PBE gives the (010) surface plane of NiPdGeSi in Pmn2₁ (16.6 Å film) (remark: doubtful: it includes the strain energy of another functional's geometry) a surface energy of 1.29 J/m². r2SCAN predicts that InGaAlAs3 in P3m1 has a lattice constant a of 4.110 Å, a lattice constant c of 10.10 Å, a density of 4.902 g/cm³, a mean distance to the nearest neighbour of 2.481 Å and a shortest distance between two atoms of 2.441 Å. PBE predicts that GaInB₂N₄ in Pm has a mean distance from B to its 4 nearest neighbours of 1.683 Å. LDA gives Al₂InN₃ in R3 (remark: doubtful: it includes the strain energy of another functional's geometry) a formation energy of -1.30 eV per atom. WC gives the (110) surface plane of NiTaSi in F-43m (7.9 Å film) a computed band gap of 0.00 eV. PBE+D3(BJ) gives a free-standing 2D crystal of Bi₂Sb₄Se₆Te₃ in C2/m (1 layer) a hole mass (harmonic mean over directions) of 1.010 m_e. RPBE gives the (100) surface plane of NiFeYSi₂ in I-4m2 (7.7 Å film) (remark: doubtful) a computed band gap of 0.00 eV. MACE-MPA-0 (machine-learned potential) predicts that a neutral Pb-on-Si antisite in PbSiC2 in P-4m2 (32-atom cell, from the pure elements) has a formation energy of 3.70 eV. Experiment gives SnSSe (alloy, P-3m1) a band gap of 1.59 eV (nanostructure, diffuse reflectance). PBE+D3(BJ) predicts that a free-standing 2D crystal of Janus SnSSe in P3m1 (5 layers) has a computed band gap of 0.26 eV. PBE+D3(BJ) gives a free-standing 2D crystal of 1T-Nb₂CS₂ (2 layers) a cleavage energy of 0.58 J/m². LDA predicts that In3GaSe3S in Pm (remark: doubtful: the gap is so narrow that the bands may be inverted) has a mean electron effective mass of 0.05 electron masses. r2SCAN gives Bi substituting for Sn (next to 4 Ge) in Sn2GeSi in P3m1 (1 in 16) a lattice constant a of 4.299 Å, a lattice constant c of 14.16 Å, a mean distance from the doped site to its 4 nearest neighbours of 2.769 Å and a change in volume per atom of 1.234 %. When Cu2SnS3 (Cc) is measured, the ionisation energy is 5.18 eV (powder, photoemission yield spectroscopy). r2SCAN predicts that the (010) surface of Cu2SnS3 in Cc (11.3 Å film) has an ionization potential of 4.89 eV. GLLB-SC gives ZnPbS₂ in R3m a mean electron effective mass of 0.35 electron masses. PET-MAD-S 1.6+D3(BJ) (machine-learned potential) predicts that ordered Cs₀.₅Na₀.₅F in R-3m has a bulk modulus of 35 GPa. PBE predicts that Ni₂Fe₃ in C2/m has a volume of 11.4 Å³ per atom. PET-OMat-S (machine-learned potential) gives Au₂Ni₃Fe₃ in P2/m (remark: doubtful: the cell and its end members may not have kept one structure) an energy of mixing from Fe3Ni5 and Fe3Au5 in the P2/m structure of 56.59 meV/atom. PET-MAD-S 1.6 (machine-learned potential) predicts that ordered Hf₀.₅Ti₀.₅Si₂ in Amm2 has a shear modulus (Hill average) of 97.06 GPa and a Young's modulus (Hill average) of 233.3 GPa. PBEsol predicts that a neutral silicon antisite on the tin site in Si₃Ge₂Sn in Imm2 (30-atom cell, from the pure elements) has a formation energy of -0.36 eV. PBE gives a neutral Ti-on-Zr antisite (site 2 of 3) in Zr3Ti5N4 in Amm2 (24-atom cell) a density of states within about 0.4 eV of the Fermi level of 0.545 states/eV per atom. LDA gives a (101) thin film of CuNi (about 8 Å thick ({111} on the underlying cubic axes), with Ru for the outermost Cu) a work function of 5.68 eV. PBE gives the (11-20) surface plane of ordered ZnS₀.₅Se₀.₅ in R3m (5.8 Å film) an ionization potential of 5.78 eV. Measurements on SnBaO3 (Pm-3m) find a shear modulus of 99.9 GPa (polycrystal, 95% dense, ultrasonic pulse-echo), a Young's modulus of 244 GPa (powder, ultrasonic pulse-echo) and a Poisson's ratio of 0.22 (cubic, ceramic). MACE-MPA-0 (machine-learned potential) predicts that cubic SnBaO₃ in Pm-3m has a shear modulus (Hill average) of 83.01 GPa, a Young's modulus (Hill average) of 206.1 GPa, an elastic constant C11 of 246.7 GPa, an elastic constant C12 of 76.04 GPa, an elastic constant C44 of 81.52 GPa and a Poisson's ratio (Hill average) of 0.241. WC gives the (010) surface plane of baddeleyite-type TaNO (7.6 Å film) an ionization potential of 3.30 eV.